crystal	symmetry	system	experiment	method	remark	result
ZrVMoSi6	P2, monoclinic	-	-	PBEsol	-	calculated bandgap energy 0.0 eV
YAlO3	R-3c, rhombohedral	-	YAlO3 (perovskite, Pnma): formation enthalpy = -1813.4 kJ/mol (298 K)	PBE	doubtful: it includes the strain energy of another functional's geometry	enthalpy of formation -3.3 eV/atom
ordered ZnZr0.5Ti0.5O3	R-3, rhombohedral	R-3 atomic arrangement with 100% mixed pairs	-	LDA	doubtful: it includes the strain energy of another functional's geometry	enthalpy of formation -2.8 eV/atom
W3Al	Pm-3n, cubic	-	-	r²SCAN	-	atomic volume 15 A^3/atom
BiSbS3	C2/m, monoclinic	-	-	PBE+D3(BJ)	-	enthalpy of formation -0.4 eV/atom
Cu6SeS5	P3m1, trigonal	external pressure of 1.5 GPa	-	MACE-MPA-0 (machine-learned potential)	-	atomic volume 17 A^3/atom
SnCO4	C2/m, monoclinic	-	-	r²SCAN	-	calculated minimum vertical band gap 2.062 eV
MoS	P63/mmc, hexagonal	-	-	PBE	-	D(E) averaged from about 0.2 eV below to about 0.2 eV above EF 0.939 states/eV per atom; mean Fermi velocity ⟨vF⟩ 4.319 10⁵ m/s
ReSSe	-	freestanding sheet	-	r²SCAN	-	work function Φ 4.6 eV
Au3Br2I	I4/mmm, tetragonal	-	-	PBE	doubtful: it includes the strain energy of another functional's geometry	enthalpy of formation 0.2 eV/atom
KNaFeF4	I4mm, tetragonal	-1% uniaxial deformation along [001]	-	SevenNet-l3i5+D3(BJ) (machine-learned potential)	-	atomic volume 15 A^3/atom
MgZn4S4Se	R3m	-	-	PBEsol	-	enthalpy of formation -0.9 eV/atom
Cd2ZnF6	Immm, orthorhombic	-	-	rev-vdW-DF2	-	calculated minimum vertical band gap 3.205 eV
ordered Zr0.5Ti0.5Si0.5Ge0.5	Pmmm, orthorhombic	-	-	PBE	-	atomic volume 17 A^3/atom
Ti4CN3	Pm-3m	at 10 GPa	-	PBEsol	-	calculated bandgap energy 0.0 eV
Sc2Bi2AsCl	P3m1, trigonal	-	-	vdW-DF-cx	doubtful: it includes the strain energy of another functional's geometry	enthalpy of formation -0.7 eV/atom
In4Al2P3Sb3	Cm, monoclinic	(001)-plane biaxial strain: +3%, cell clamped out of plane	-	PBEsol	-	average nearest-neighbor distance 2.609 Å; shortest bond length from In to its first coordination sphere 2.591 Å; d_max from In to its first coordination shell 2.853 Å
TaAl3	Imm2, orthorhombic	-	TaAl3 (I4/mmm): volume = 15.75 Å³/atom (293 K, diffraction)	EAM (force field)	doubtful: it relaxed to a cell whose proportions differ from the given one's by over 8%	atomic volume 17 A^3/atom
YAlN2	P4/mmm, tetragonal	-	-	LDA	-	calculated minimum vertical band gap 0.661 eV
La2ScAlO6	R-3, rhombohedral	uniaxial strain ∥ [1-100]: +1%, transverse dimensions constant	-	PBEsol	-	energy relative to the unstrained structure 0.578 meV per atom; uniaxial tensile stress (negative in compression) 2.964 GPa
Ni2CuSn	Amm2, orthorhombic	external pressure of 4.5 GPa	Ni2CuSn (Fm-3m) at ambient pressure: volume = 13.05 Å³/atom (diffraction)	r²SCAN	-	atomic volume 13 A^3/atom
SrHfSb2Te2	P4mm, tetragonal	-	-	PET-OMAD-S (machine-learned potential)	without LO-TO splitting	highest phonon wavenumber at q = 0 (without LO–TO splitting) 151 cm-1
AuFeMn2O6	R3	-	-	PBE	-	D(E) averaged from about 0.2 eV below to about 0.2 eV above EF 0.324 states/eV per atom; spin polarization ratio near the Fermi energy 99.94 %; largest local magnetic moment (spin contribution) 3.421 μ_B
SrBrI	P3m1, trigonal	-	-	LDA	-	shear modulus (VRH average) 7.72 GPa; Young's modulus E in the Hill approximation 20.20 GPa; stiffness matrix element C11 33.96 GPa; stiffness matrix element C12 11.36 GPa; stiffness matrix element C13 12.58 GPa
In2AuCl3	P-3m1, trigonal	external pressure of 3 GPa	-	r2SCAN+rVV10+SOC	-	atomic volume 25 A^3/atom
Ba2BiTaO6	R-3, rhombohedral	ε_biax = -3% in the (0001) plane	Ba2BiTaO6 (R-3): band gap = 3.2 eV (film, 40 nm, optical absorption)	HSE06@PBE	-	calculated minimum vertical band gap 3.765 eV
Bi2PSe3	P3m1	-	-	PBE+D3(BJ)	-	atomic volume 26 A^3/atom
Al	Im-3m	at 2 GPa	-	PBE	-	D(E) averaged from about 0.2 eV below to about 0.2 eV above EF 0.414 states/eV per atom; mean Fermi velocity ⟨vF⟩ 16.36 10⁵ m/s; stiffness matrix element C11 53.32 GPa; stiffness matrix element C12 89.96 GPa; stiffness matrix element C44 45.57 GPa
MoSeTe	R3m	-	-	r2SCAN+D3(BJ)-ATM	-	electron band mass 0.61 m_0
Zr3Se4Te2	-	freestanding sheet, fixed Pt3Se4Te2 cell	-	rev-vdW-DF2	-	average nearest-neighbor distance 2.747 Å; thickness d from the bottommost to the topmost atom 16.06 Å; ⟨dNN⟩ (Zr site, 6-fold coordination) 2.774 Å
ordered WS1.5Te0.5	Pmn21, orthorhombic	-	-	optB86b-vdW	-	hole effective mass (harmonic mean over directions) 0.831 m_0
MgSnTa2O8	Amm2, orthorhombic	ε_biax = +1% in the (010) plane	-	r2SCAN0	-	calculated bandgap energy 4.8 eV